{"formula": "Li3V2(PO4)3", "sg": "R-3", "xc": "r²SCAN+U", "calculated band gap Eg [eV]": 1.39}
{"formula": "Li2NiO2", "sg": "P-3m1", "xc": "r2SCAN", "magnetic moment per atom [μ_B/atom]": 0.00}
{"formula": "RbAg2TaSe4", "sg": "Ama2", "xc": "r²SCAN+rVV10", "formation energy from the elements [eV per atom]": -0.76}
{"formula": "A15 Nb3Sn", "xc": "PBEsol", "ω_log [meV]": 13.9, "defect-free London length λL [nm]": 91, "clean-limit coherence length [nm]": 5, "superconducting gap anisotropy on the Fermi surface [%]": 41, "λep⟨(ħω)²⟩ [meV²]": 456}
{"formula": "Li2CuAl", "sg": "F-43m", "xc": "r²SCAN, for the best-conducting or the mean polarisation", "lowest plasmon energy (best-conducting or mean polarization) [eV]": 2.93}
{"formula": "BeSn2OF4", "sg": "P-1", "xc": "r²SCAN+rVV10 with independent particles and HSE06's gap, where absorption reaches 1 per μm", "remark": "by direct transitions alone, 0.20 eV above the indirect gap", "threshold energy hν for an absorption coefficient of 1 per micron [eV]": 4.16}
{"formula": "FeN4", "sg": "P-1", "xc": "r2SCAN", "magnetic moment per atom [μ_B/atom]": 0.00}
{"formula": "ThSbTe", "sg": "Immm", "xc": "rev-vdW-DF2", "formation energy from the elements [eV per atom]": -0.99}
{"formula": "ZrTe2I2", "sg": "C2/m", "xc": "r²SCAN+rVV10", "calculated band gap Eg [eV]": 0.75}
{"formula": "HfTi2B4", "sg": "Immm", "xc": "r2SCAN", "phonon-limited resistivity at 300 K along the most conductive direction (r2SCAN) [micro-ohm cm]": 8.34, "ratio of the largest to the smallest principal resistivity calculated with r2SCAN": 2.56, "phonon-limited resistivity at 77 K from the Ziman formula (r2SCAN) [micro-ohm cm]": 0.65, "r2SCAN relative temperature coefficient of the electron-phonon resistivity, d(ln ρ)/dT, at 300 K [% per K]": 0.487, "electron mean free time in the Drude model at 300 K [fs]": 21.7, "plasma energy ħω_p (r2SCAN) [eV]": 4.12}
{"formula": "L21 ScAg2In", "xc": "r²SCAN+rVV10", "ω_max(Γ) without LO-TO splitting [cm-1]": 203, "minimum optical vibrational frequency [cm-1]": 100, "Sc vibrational wavenumber (in phase with its own images) [cm-1]": 190}
{"formula": "CaGaSi", "sg": "P-6m2", "xc": "PBEsol", "theoretical density [g/cm3]": 3.67, "density of states at the Fermi level [per eV per atom]": 0.30}
{"formula": "WRe2Al", "sg": "Fm-3m", "xc": "r2SCAN", "formation energy from the elements [eV per atom]": -0.18}
{"formula": "demicheleite-(Br) (BiSBr)", "xc": "r²SCAN+rVV10 with independent particles and r²SCAN+rVV10's gap, where absorption reaches 1 per μm", "remark": "by direct transitions alone, 0.09 eV above the indirect gap", "threshold energy hν for an absorption coefficient of 1 per micron [eV]": 2.36}
{"formula": "Ag2HgI4", "sg": "I-4", "xc": "HSE06+D3", "calculated minimum direct energy gap [eV]": 2.24, "theoretical density [g/cm3]": 6.27, "energy above the convex hull of competing phases [meV/atom]": 1, "measured": "density 6.1 g/cm³ (tetragonal); Ag2HgI4 (I-4): band gap 2.45 eV (nanostructure, diffuse reflectance)"}
{"formula": "SrAgP", "sg": "P63/mmc", "xc": "PBE", "magnetic moment per atom [μ_B/atom]": 0.00}
{"formula": "Ruddlesden-Popper Sr2SnO4", "sg": "I4/mmm", "xc": "r²SCAN+rVV10", "magnetic moment per atom [μ_B/atom]": 0.00}
{"formula": "CaThGa4", "sg": "P6/mmm", "xc": "phonons alone in r²SCAN, at 300 K", "electron mean free path λ at 300 K (r2SCAN) [nm]": 5.2}
{"formula": "Rb2AgSbCl6", "sg": "I4/m", "xc": "r²SCAN+rVV10", "electron effective mass for density of states calculations [m_e]": 1.24, "lightest principal electron mass [m_e]": 0.45, "m*e along the heaviest axis [m_e]": 0.52, "vertical energy gap from the conduction band edge to the next band up [eV]": 1.69, "hole density-of-states effective mass [m_e]": 1.07, "effective hole mass mh* along the direction of smallest mass [m_e]": 0.43}
{"formula": "Pt3CuAl8", "sg": "I4/mmm", "xc": "r²SCAN, from the Fermi surface", "direction-averaged plasma frequency [eV]": 7.03}
{"formula": "Rb2CdF4", "sg": "I4/mmm", "case": "gap: HSE06, wavelength: 589, thickness: 500", "xc": "r²SCAN+rVV10 with independent particles and HSE06's gap, at long wavelengths", "independent-particle refractive index in the long-wavelength limit": 1.47, "zero-frequency birefringence at the independent-particle level": 0.003}
{"formula": "AgCrS2", "sg": "R3m", "xc": "HSE06", "calculated minimum direct energy gap [eV]": 2.57}
{"formula": "V3CAs", "sg": "Cmcm", "case": "compare: mixture", "xc": "PBEsol", "volume calculated with the PBEsol functional [Å³ per atom]": 11.73, "PBEsol formation enthalpy ΔHf at 0 K [eV per atom]": -0.596, "measured": "volume 12.21 Å³/atom (diffraction)"}
{"formula": "ScHfOsIr", "sg": "F-43m", "xc": "phonons alone in r²SCAN, at 300 K", "electron mean free path λ at 300 K (r2SCAN) [nm]": 70.5}